## CdSnPSb (space group P1, #1), point defect Ga_Sn, site fraction 1/10
HSE results
remark: doubtful: the k-mesh, or the interpolation on it, may be too coarse
calculated width of the largest electronic gap close to E_F: 0.616 eV

## CrSbSe (space group P213), neutral Se-on-Cr antisite, 24-atom cell
GGA-PBEsol results
calculated width of the largest electronic gap close to E_F: 0.259 eV
calculated energy separation between the highest filled and lowest empty states: 0.000 eV

## copper bismuth selenide CuBiSe₂ (space group Pnma, #62), point defect Te_Se (4-fold site), site fraction 1/16
LDA results
calculated width of the largest electronic gap close to E_F: 0.287 eV
calculated energy separation between the highest filled and lowest empty states: 0.287 eV

## BaZnP₂O₇ (space group P1̄, #2)
r²SCAN results
calculated width of the largest electronic gap close to E_F: 5.262 eV
calculated energy separation between the highest filled and lowest empty states: 5.262 eV

## MgAs₂O₆ (space group P3̄1m, #162)
GGA-PBEsol results
calculated width of the largest electronic gap close to E_F: 3.024 eV
calculated energy separation between the highest filled and lowest empty states: 3.024 eV

## barium aluminum sulfide BaAl₄S₇ (space group Pmn2₁, #31)
HLE17 results
calculated width of the largest electronic gap close to E_F: 4.032 eV
calculated energy separation between the highest filled and lowest empty states: 4.032 eV

## KInCl3 (space group R-3)
LDA results
calculated width of the largest electronic gap close to E_F: 2.136 eV
calculated energy separation between the highest filled and lowest empty states: 2.136 eV

## scandium sulfide Sc₂S₃, point defect Bi_S (3-fold site) in a sheet, site fraction 1/21
HSEsol results
calculated width of the largest electronic gap close to E_F: 0.853 eV
calculated energy separation between the highest filled and lowest empty states: 0.643 eV
total spin moment per cell: 1 μB
maximum atom-resolved spin moment: 0.355 μB

## SnGe4SSe4 (space group Cm), neutral O interstitial, 30-atom cell
HSE results
calculated width of the largest electronic gap close to E_F: 0.295 eV
calculated energy separation between the highest filled and lowest empty states: 0.000 eV

## barium zirconium oxide BaZrO₃ (space group I4/mcm, #140), Zr-site vanadium, site fraction 1/8
r²SCAN results
calculated width of the largest electronic gap close to E_F: 1.316 eV
calculated energy separation between the highest filled and lowest empty states: 0.981 eV
experiment: undoped BaZrO3 (cubic perovskite, Pm-3m): band gap 5.3 eV

## Au2ZnAt4 (space group P-42m), Cd substituting for Zn, 1 in 4
HSE results
calculated width of the largest electronic gap close to E_F: 1.091 eV
calculated energy separation between the highest filled and lowest empty states: 1.091 eV

## barium nickel oxide BaNiO₃ (space group P6₃mc, #186), point defect Cs_Ba, site fraction 1/6
HSE results
calculated width of the largest electronic gap close to E_F: 3.027 eV
calculated energy separation between the highest filled and lowest empty states: 0.000 eV

## antiperovskite Ca₃SnO (space group Pm3̄m, #221), point defect Si_Sn, site fraction 1/8
HSE12 results
calculated width of the largest electronic gap close to E_F: 0.592 eV
calculated energy separation between the highest filled and lowest empty states: 0.592 eV

## BaCo₂P₂O₈ (space group R3̄, #148), neutral point defect V_Co, 52-atom simulation cell
HSE12s results
remark: doubtful: the cells may differ in a second way, such as a distortion that only some of them made, so their differences needn't come from the stated change
calculated width of the largest electronic gap close to E_F: 2.289 eV

## 3R-LaCuO₂, point defect Be_Cu, 6.25% Be doping
HSE results
calculated width of the largest electronic gap close to E_F: 3.745 eV
calculated energy separation between the highest filled and lowest empty states: 0.000 eV

## breyite (CaSiO₃), point defect Cu_Ca (site 3 of 3), site fraction 1/6
r2SCAN+D3(BJ)-ATM results
calculated width of the largest electronic gap close to E_F: 3.176 eV
calculated energy separation between the highest filled and lowest empty states: 1.716 eV

## InTeH (space group P1), Ge substituting for In (site 2 of 2), 1 in 8
HSE06+D3(BJ) results
calculated width of the largest electronic gap close to E_F: 0.720 eV
calculated energy separation between the highest filled and lowest empty states: 0.000 eV

## pseudowollastonite-type SrSiO₃, point defect Ga_Si (site 2 of 2), site fraction 1/6
HSE results
remark: doubtful: the cell isn't fully relaxed
calculated width of the largest electronic gap close to E_F: 4.247 eV
calculated energy separation between the highest filled and lowest empty states: 1.707 eV
total spin moment per cell: 1 μB
maximum atom-resolved spin moment: 0.796 μB

## Al5P2Sb3 (space group Imm2), neutral Sb-on-Al antisite (next to 4 Sb), 30-atom cell
B3LYP results
remark: doubtful
calculated width of the largest electronic gap close to E_F: 0.717 eV
calculated energy separation between the highest filled and lowest empty states: 0.717 eV

## Li2O (space group Pnma), Cd substituting for Li (3-fold site), 1 in 32
HSE results
calculated width of the largest electronic gap close to E_F: 3.614 eV
calculated energy separation between the highest filled and lowest empty states: 1.036 eV
total spin moment per cell: 1 μB
maximum atom-resolved spin moment: 0.166 μB
experiment: undoped Li2O (Fm-3m): optical gap 6.6 eV (optical absorption)

## lanthanum gallium selenide LaGaSe₂ (space group Pmc2₁, #26), neutral point defect V_La, 32-atom simulation cell
GGA-PBEsol results
calculated width of the largest electronic gap close to E_F: 0.327 eV
calculated energy separation between the highest filled and lowest empty states: 0.000 eV

## Zn₂Si₃O₈ (space group C2/m, #12)
HSE12s results
calculated width of the largest electronic gap close to E_F: 5.340 eV
calculated energy separation between the highest filled and lowest empty states: 5.340 eV

## ordered Sn₁.₅Si₁.₅N₄ (space group C2, #5), point defect Ga_Si (site 2 of 2), site fraction 1/6
HSE results
calculated width of the largest electronic gap close to E_F: 2.048 eV
calculated energy separation between the highest filled and lowest empty states: 0.000 eV
total spin moment per cell: 1 μB
maximum atom-resolved spin moment: 0.150 μB

## silver zinc indium selenide AgZnInSe₃ (space group Cm, #8)
r2SCAN0 results
calculated width of the largest electronic gap close to E_F: 1.899 eV
calculated energy separation between the highest filled and lowest empty states: 1.899 eV